We ran PBE on B20 manganese silicide (P2$_{1}$3) and found that its C$_{44}$ is 144.2 GPa and its largest single-site spin moment (m$_{max}$) is 0.989 μB. Measurements on MnSi (P213) find a C44 of 121.5 GPa (cubic B20, single crystal, 300 K, resonant ultrasound spectroscopy) and an ordered moment of 0.4 μB (for Mn, roughly, in the limit of 0 K).
When HPTe$_{3}$ (R-3) is calculated with PET-OMat-S (machine-learned potential), the lowest Γ-point phonon frequency excluding acoustic modes (imaginary reported as negative) is -688.9 1/cm.
We ran PBE on Si$_{5}$C$_{3}$Ge$_{2}$ (I-4m2) (+2.4% uniaxial strain along [001]) and found that its average DOS within approximately ±0.2 eV of the Fermi level is 0.230 states/eV per atom and its applied uniaxial stress (σ > 0 for tension) is 3.617 GPa.
We ran PBE on FeCo$_{2}$Pd (P4mm) and found that its intraband plasma energy for polarisation parallel to the c axis is 5.268 eV, its direction-averaged resistivity scaling figure of merit (ρ$_{0λ}$) is 7.812 10⁻¹⁶ Ω m², its in-plane ρ$_{0}$ × λ (⊥ c) is 6.489 10⁻¹⁶ Ω m² and its ρ$_{0}$ × λ (∥ c) is 13.20 10⁻¹⁶ Ω m².
When magnesium aluminium oxide (R3m) (-1.5% biaxial strain in the (0001) plane, other dimensions held) is calculated with rigid-ion Morse (force field), the E$_{strained}$ − E$_{unstrained}$ is 6.973 meV/atom and the average in-plane normal stress (+ tensile, − compressive) is -8.284 GPa.
When Hf$_{2}$GeSiO$_{8}$ (I-4) (+2% biaxial strain in the (100) plane, other dimensions held) is calculated with PBE, the m$_{h}$* (harmonic average over directions) is 1.473 m₀ and the average in-plane normal stress (+ tensile, − compressive) is 9.028 GPa.
When Hg$_{2}$Cd$_{2}$S$_{3}$Se (P3m1) (-1.5% biaxial strain in the (11-20) plane, other dimensions held) is calculated with r2SCAN, the calculated band gap is 0.19 eV.
We ran HSE06@PBE on NaLiNb2O6 (R3) (+2% biaxial strain in the (11-20) plane) and found that its calculated band gap is 4.96 eV.
When NiBr2 (P-3m1) (at 3 GPa) is calculated with PBE, the net magnetization is 0.67 μ_B/atom.
When W2Nb2C3 (I4/mmm) is calculated with PBE (remark: doubtful: it includes the strain energy of another functional's geometry), the formation energy per atom is -0.23 eV/atom.
We ran PBE on GeBi$_{2}$Te$_{4}$ (I-4m2) (remark: without LO-TO splitting) and found that its highest optical phonon frequency at Γ is 99 1/cm. In experiments on GeBi2Te4 (R-3m), the highest zone-centre phonon is 152 cm⁻¹ (single crystal, 300 K, Raman scattering).
When Hf$_{2}$TiO$_{6}$ (Immm) is calculated with MACE-MPA-0 (machine-learned potential), the Hill shear modulus is 60.53 GPa, the E$_{Hill}$ is 167.8 GPa, the Poisson's ratio ν$_{H}$ in the Hill approximation is 0.386, the longitudinal sound speed in the polycrystalline material is 6.064 km/s, the isotropic aggregate V$_{S}$ is 2.611 km/s and the Debye temperature from elastic wave velocities is 402.3 K.
We ran PBE on GeSi7C8 (R3m) and found that its m$_{h}$* (harmonic average over directions) is 0.613 m₀.
We ran PBEsol on Li$_{8}$HfO$_{6}$ (R-3) (+1.2% biaxial strain in the (0001) plane) and found that its average volume per atom is 8.9 Å³/atom.
We ran PBEsol on Sc$_{5}$InN$_{6}$ (P-3m1) and found that its C$_{33}$ is 412.9 GPa, its C$_{44}$ is 126.7 GPa, its Poisson's ratio ν$_{H}$ in the Hill approximation is 0.219, its longitudinal sound speed in the polycrystalline material is 8.803 km/s, its isotropic aggregate V$_{S}$ is 5.278 km/s and its Debye temperature from elastic wave velocities is 772.9 K.
We ran PBEsol on Cd$_{2}$PI (P3m1) (+3% uniaxial strain along [11-20], other dimensions held) (remark: without LO-TO splitting) and found that its highest optical phonon frequency at Γ is 299 1/cm.